{"compound": "TiCoNiAl", "space_group": "No. 99", "method": "MACE-MPA-0 (machine-learned potential)", "formation energy [eV/atom]": -0.54}
{"compound": "In2Ga3N5", "space_group": "No. 160", "measured": "In2Ga3N5 (alloy, P63mc): band gap 2.05 eV (film, optical transmission)", "method": "DFT-LDA", "calculated Eg (direct) [eV]": 0.230}
{"compound": "Na2TaNbO6", "space_group": "No. 148", "method": "DFT-LDA", "remark": "doubtful", "CBM effective mass [m_e]": 0.46}
{"compound": "AuZnAl", "space_group": "No. 216", "system": "using the PtZnAl cell parameters", "method": "DFT (PBE)", "electronic density of states near the Fermi level (within about 0.2 eV) [states/eV per atom]": 0.325, "⟨vF⟩ [10⁵ m/s]": 12.29}
{"compound": "Bi3SbTe6", "system": "freestanding sheet", "method": "RPBE", "calculated band-gap energy [eV]": 0.88}
{"compound": "Sc2GaAlS6", "space_group": "No. 146", "method": "DFT-LDA", "V/N [Å³ per atom]": 18.7}
{"compound": "LiBeN", "space_group": "No. 14", "method": "DFT-LDA", "calculated band-gap energy [eV]": 2.59}
{"compound": "Al2PAs", "space_group": "No. 160", "system": "at 2 gigapascals", "method": "GW (G0W0 from PBE)", "calculated band-gap energy [eV]": 2.04}
{"compound": "TiNbAlC", "space_group": "No. 187", "system": "(0001)-plane biaxial strain: +1%", "method": "DFT (PBEsol)", "V/N [Å³ per atom]": 14.1}
{"compound": "Zn6SSe2Te3", "space_group": "No. 156", "method": "r2SCAN meta-GGA", "theoretical density [g/cm³]": 5.334, "mean distance to the closest neighbouring atom [angstrom]": 2.486, "a [angstrom]": 4.139, "c-axis lattice parameter [angstrom]": 20.25, "mean Zn-site bond distance (CN = 4) [angstrom]": 2.536}
{"compound": "niobium diselenide (NbSe2)", "system": "freestanding sheet, isotropic in-plane strain of +0.75%", "method": "WC", "electronic density of states near the Fermi level (within about 0.2 eV) [states/eV per atom]": 0.869}
{"compound": "SnSi7C8", "space_group": "No. 160", "system": "applied [0001]–[1-100] shear of +3.6%", "method": "revTPSS", "harmonic mean of the directional hole effective masses [m_e]": 0.595}
{"compound": "Zr3TiSi4", "space_group": "No. 6", "system": "-3% uniaxial strain parallel to [010]", "method": "r2SCAN meta-GGA", "a [angstrom]": 5.272, "b-axis lattice constant [angstrom]": 3.641, "c-axis lattice parameter [angstrom]": 6.992, "theoretical density [g/cm³]": 5.368, "mean distance to the closest neighbouring atom [angstrom]": 2.546, "shortest Si nearest-neighbour distance [angstrom]": 2.404}
{"compound": "Sc3GaN4", "space_group": "No. 221", "method": "DFT (PBEsol)", "theoretical density [g/cm³]": 4.979, "mean distance to the closest neighbouring atom [angstrom]": 2.215, "a [angstrom]": 4.430, "mean Sc-site bond distance (CN = 6) [angstrom]": 2.215}
{"compound": "WSbF", "space_group": "No. 187", "system": "at 1 gigapascals", "method": "MS2", "electronic density of states near the Fermi level (within about 0.2 eV) [states/eV per atom]": 1.008}
{"compound": "CsCl-type rubidium bromide", "measured": "RbBr (Fm-3m): volume 40.65 Å³/atom (diffraction)", "method": "DFT (PBE)", "V/N [Å³ per atom]": 37.0}